Simulation summary

CsBeVS$_3$ (Cmcm, No. 63)
functional: HSE06 hybrid DFT
largest local moment: 1.78 Bohr magnetons
magnetization: 0.00 T
energy gain of the FM state over the most stable alternative spin configuration: -5 meV per magnetic atom

Gd$_2$TaO$_5$ (Cm, No. 8)
functional: r2SCAN meta-GGA
ΔH$_f$: -3.43 eV atom⁻¹

ZrOSe (P4/nmm)
functional: r²SCAN+rVV10
calculated band gap E$_g$: 0.96 eV

AgCrF7 (P21/c)
functional: r²SCAN+U+rVV10
calculated band gap E$_g$: 0.29 eV

ordered ZnTe$_{0.5}$S$_{0.5}$ (P3, No. 143)
functional: r²SCAN+rVV10
ΔH$_f$: -0.70 eV atom⁻¹

Cu$_{20}$Zn$_3$Be$_7$O$_{40}$ (P3m1, No. 156)
functional: r2SCAN meta-GGA
mass per unit volume: 5.61 g/cm³
formation energy with respect to competing phases: 73 meV/atom
E$_{coh}$: 4.29 eV atom⁻¹

AgGa$_2$As (Pmm2, No. 25)
functional: r²SCAN+rVV10
mass per unit volume: 6.69 g/cm³
formation energy with respect to competing phases: 142 meV/atom
E$_{coh}$: 3.16 eV atom⁻¹
D(E$_F$): 0.22 per eV per atom

CuBO$_3$ (Pmma, No. 51)
functional: r²SCAN+U+rVV10
incompressibility: 95 GPa

bismuth phosphate (BiPO$_4$) (Cmcm, No. 63)
functional: r2SCAN meta-GGA
V/N: 14.3 Å^3/atom
expt.: BiPO4 (P21/m): volume = 13.44 Å³/atom (diffraction)

ScWAs$_3$ (Cm, No. 8)
functional: r²SCAN+rVV10
V/N: 18.4 Å^3/atom

AuBS$_2$ (I-42d, No. 122)
functional: r2SCAN meta-GGA
ΔH$_f$: -0.13 eV atom⁻¹

ZrNb$_3$Fe$_6$Ga$_2$ (11-20) surface (P3m1, No. 156)
functional: r2SCAN meta-GGA
E$_{vac}$ − E$_F$: 4.17 eV

Hf$_3$Ge$_4$As$_6$ (P2$_1$/m, No. 11)
functional: the learned potential PET-MAD, at its own relaxed structure and not DFT's
equilibrium volume predicted by a machine-learned interatomic potential: 19.96 Å^3/atom
MLIP formation energy (MLIP-relaxed structures): -0.423 eV atom⁻¹
MLIP energy above competing phases (MLIP-relaxed structures): 142 meV/atom

half-Heusler LiMgBi
functional: HSE06 hybrid DFT
calculated direct band gap: 0.75 eV
expt.: band gap = 0.4 eV (antifluorite type)

LaMn$_2$SnBi$_5$ (P2$_1$/m, No. 11)
functional: r²SCAN+rVV10
calculated band gap E$_g$: 0.00 eV

PbHgO$_3$ (R-3c, No. 167)
functional: r2SCAN meta-GGA
magnetic moment per atom: 0.00 Bohr magnetons per atom